Formula & Symmetry & Case & Theory & Mean atomic volume [Å³ per atom] & measured \\
\hline
HfTcRhIn & F-43m & - & r2SCAN & 16.8 & - \\
niobyl phosphate (NbO(PO4)) & P21/c & - & r2SCAN & 14.6 & NbO(PO4) (P4/n): volume 11.97 Å³/atom (298 K, diffraction) \\
ZnHf6N3 & P21/m & - & r2SCAN & 15.2 & - \\
CaN4 & Cmmm & - & r2SCAN & 17.6 & - \\
Pd2PtAl6 & P-3m1 & - & r2SCAN & 17.1 & - \\
SrPdO3 & Pbca & - & r2SCAN & 13.6 & - \\
Cs2Rb6K6Si4Te3F24 & R-3m & - & r2SCAN & 22.7 & - \\
La2ThScNi4 & P21/m & - & r2SCAN & 20.9 & - \\
PdZr2Te4 & C2/m & - & r2SCAN & 26.8 & - \\
Pb3CdRu4O14 & R-3m & - & r2SCAN+U & 12.2 & - \\
Mg8UO4(SO4)7 & Cmm2 & - & r2SCAN0 & 11.2 & - \\
defect chalcopyrite cadmium thioaluminate & - & - & r2SCAN & 22.7 & volume 22.82 Å³/atom (diffraction) \\
Mg12Zn3RhTe16 & I-43m & - & r2SCAN+rVV10 & 32.1 & - \\
TaNbSi4 & P6422 & - & r2SCAN & 14.5 & - \\
Ta26CuC27 & Fm-3m & no spin & r2SCAN & 11.1 & - \\
Ba4Mn2O7 & Cmce & - & r2SCAN & 16.2 & - \\